DFT results

## Ba3InGaGe2 (Imm2)
hybrid DFT (HSE06) results
computed energy gap: 0.00 eV

## BiCl2CuS (No. 63)
hybrid DFT (HSE06) results
computed energy gap: 1.63 eV
observed: band gap 1.44 eV (polycrystal, optical transmission)

## Au4In3Sb3 (No. 156)
hybrid DFT (HSE06) results
computed energy gap: 0.00 eV

## Ag2Fe2MnO12P3 (No. 15)
r2SCAN+U results
computed energy gap: 0.52 eV

## Ra2PCl (R-3m)
r2SCAN+rVV10 results
computed energy gap: 1.39 eV

## CaCrN4Nb2 (No. 63)
hybrid DFT (HSE06) results
computed energy gap: 0.00 eV

## alpha-potassium tetrabromozincate
hybrid DFT (HSE06) results
computed energy gap: 4.95 eV

## LiScPtGe (F-43m)
hybrid DFT (HSE06) results
computed energy gap: 1.34 eV

## Ca2N2Sr (No. 164)
DFT (r2SCAN) results
computed energy gap: 2.12 eV

## Zr3CN2 (C2/c)
hybrid DFT (HSE06) results
computed energy gap: 0.00 eV

## C4H10Cl4MoO2 (No. 9)
hybrid DFT (HSE06) results
computed energy gap: 1.71 eV

## Mg2H3F (Cmcm)
hybrid DFT (HSE06) results
computed energy gap: 5.36 eV

## Mo2O8PmRb (No. 164)
hybrid DFT (HSE06) results
remark: 4f levels left out
computed energy gap: 5.55 eV

## CsMnO2 (No. 15)
hybrid DFT (HSE06) results
computed energy gap: 3.74 eV

## AuGaO2 (No. 194)
hybrid DFT (HSE06) results
computed energy gap: 1.05 eV

## BaCo2Ge2 (No. 70)
hybrid DFT (HSE06) results
computed energy gap: 0.00 eV

## FrGdTe3Zn (No. 63)
hybrid DFT (HSE06) results
computed energy gap: 2.11 eV

## Br5I2Ta (No. 107)
hybrid DFT (HSE06) results
computed energy gap: 0.00 eV

## CrIrO8Sc2 (No. 65)
hybrid DFT (HSE06) results
computed energy gap: 1.03 eV

## BaNd2O5Zn (No. 140)
hybrid DFT (HSE06) results
remark: 4f levels left out
computed energy gap: 4.53 eV

## Cr5O8Rb (No. 12)
hybrid DFT (HSE06) results
computed energy gap: 4.23 eV

## BiLaO7Ru2 (No. 74)
hybrid DFT (HSE06) results
computed energy gap: 0.79 eV

## GeHfV (No. 129)
DFT (r2SCAN) results
computed energy gap: 0.00 eV

## ordered YHf0.5Zr0.5N2 (No. 10)
hybrid DFT (HSE06) results
computed energy gap: 0.00 eV

## Cd2Cs3F9Li (No. 164)
hybrid DFT (HSE06) results
computed energy gap: 0.00 eV

## Y2OSeF2 (P63/m)
hybrid DFT (HSE06) results
computed energy gap: 3.86 eV

## Sc5Fe2Te2 (Cmcm)
DFT (r2SCAN) results
computed energy gap: 0.00 eV

## La2NiS5Sc (No. 36)
hybrid DFT (HSE06) results
computed energy gap: 0.21 eV

## Np3CmO8 (R-3m)
hybrid DFT (HSE06) results
computed energy gap: 1.63 eV

## YSBr (Pmmn)
hybrid DFT (HSE06) results
computed energy gap: 3.85 eV

## SrScNpO6 (P-31c)
hybrid DFT (HSE06) results
computed energy gap: 3.14 eV

## PdPtS4 (No. 12)
hybrid DFT (HSE06) results
computed energy gap: 1.12 eV